At the hybrid DFT (HSE06) level, monoclinic RaIn4Se7 (radium indium selenide) (C2/c) shows a computed min. direct gap of 1.52 eV.

At the DFT (r2SCAN) level, orthorhombic TlPdTe (thallium palladium telluride) (Pnma) shows a B_0 of 25 GPa.

At the DFT (r2SCAN) level, tetragonal intermetallic Rh3ZnGa2 (P4/mmm) shows a computed bandgap of 0.00 eV.

At the HSE06, on the structure from r2SCAN level, monoclinic VO2F (Cc) shows an ion-clamped dielectric constant from the HSE06 hybrid functional of 3.78.

According to DFT (r2SCAN), orthorhombic AlSiCN (Pmn2_1) has a computed bandgap of 3.47 eV.

At the DFT (r2SCAN) level, orthorhombic Y2MoRuB4 (yttrium molybdenum ruthenium boride) (Pmn2_1) shows a heat of formation of -0.56 eV per atom.

At the DFT (r2SCAN) level, CuAu-ordered AlCuSe2 shows a mean atomic volume of 21.6 Å^3/atom. When AlCuSe2 (I-42d) is measured, the volume is 21.54 Å³/atom (diffraction).

According to DFT (r2SCAN), Hf4SnGe3Te4 (P-42m) has a r2SCAN square-wire resistivity ρ (w = 8 nm, T = 300 K) of 24.5 micro-ohm cm.